[LDA] CdMnSe2 in Cm, #8: maximum atom-resolved spin moment = 4.537 μB
[r²SCAN] NaNiTaO4 in P4322, #95: maximum atom-resolved spin moment = 1.690 μB
[GGA-PBEsol] Fe4O3F5 in Amm2, #38, uniaxial [010] strain of -2.25%, laterally clamped: maximum atom-resolved spin moment = 3.728 μB
[PW91] ZrVF6 in I4/mmm, #139: maximum atom-resolved spin moment = 2.465 μB
[GGA-PBEsol] VNbO4 in I41md, #109, alternating spin-up and spin-down (001) planes: maximum atom-resolved spin moment = 1.410 μB, energy difference E − EFM (reference initialized as FM) = 110.1 meV per V atom
[r²SCAN] CaMn2As2O10 in Fddd: maximum atom-resolved spin moment = 3.210 μB
[WC] NiZnTi2O6 in R3, #146: maximum atom-resolved spin moment = 1.496 μB
[PBE+U] NaNiSn3O8 in Cm, #8: maximum atom-resolved spin moment = 1.420 μB
[PBE+U] Li3CoB3O7 in P-1, #2: maximum atom-resolved spin moment = 2.730 μB
[r²SCAN] Rb2CoAs2O7 in P-421m, #113: maximum atom-resolved spin moment = 2.670 μB
[r²SCAN] LiFeTaO4 in P4122, #91: maximum atom-resolved spin moment = 3.600 μB
[r²SCAN] NaFeO2 in C2/m, +0.8% biaxial strain in the (100) plane: maximum atom-resolved spin moment = 4.083 μB; vs experiment: unstrained NaFeO2 (β, Pna21): ordered moment 4.2 μB (for Fe, 290 K)
[PBE+U] Li2MnF4 in P4322, #95: maximum atom-resolved spin moment = 4.670 μB
[GGA-PBE] Bi2FeAlO6 in P4/mmm, at 6 GPa (remark: doubtful): maximum atom-resolved spin moment = 2.243 μB
[GGA-PBEsol] RbVF3 in Pm-3m, #221: maximum atom-resolved spin moment = 2.159 μB
[rVV10] FeC2N2S2 in P-1, #2, (001) biaxial strain, ε = -0.8%: maximum atom-resolved spin moment = 1.554 μB, energy difference ΔE with respect to the unstrained lattice = 0.709 meV per atom, mean in-plane stress (negative in compression) = -0.930 GPa; vs experiment: unstrained FeC2N2S2 (C2/m): ordered moment 4.95 μB (for Fe, 10 K, neutron powder diffraction)
[HSE] GeFe2O4 in Fd-3m, at 6 GPa: maximum atom-resolved spin moment = 3.473 μB; vs experiment: GeFe2O4 (Fd-3m): ordered moment 3 μB (for Fe, give or take 0.1, in a non-coplanar order with six propagation vectors, by neutron diffraction, on a single crystal)
[r²SCAN] TaRuO4 in P21/c: maximum atom-resolved spin moment = 0.809 μB
[LDA] MnTe (manganese(II) telluride) in P63/mmc, #194: maximum atom-resolved spin moment = 4.184 μB; vs experiment: ordered moment 5 μB (NiAs type, for Mn)
[GGA-PBEsol] KMnS2 in C2/c, #15, +1.6% strain applied along the [100] axis: maximum atom-resolved spin moment = 1.683 μB
[PBEsol+U] EuPbS2 in R-3m, #166: maximum atom-resolved spin moment = 6.848 μB
[PBE+U] Ba2CrO3F in P4/nmm, #129: maximum atom-resolved spin moment = 2.900 μB
[PBE+U] orthorhombic perovskite lanthanum chromium oxide, alternating spin-up and spin-down (010) planes: maximum atom-resolved spin moment = 2.748 μB; vs experiment: LaCrO3 (Pnma): ordered moment 2.45 μB (for Cr, 4.2 K)
[GGA-PBE] NaMnAs in P4/nmm: maximum atom-resolved spin moment = 3.429 μB; vs experiment: ordered moment 4.01 μB (for Mn, at 14 K, by neutron diffraction)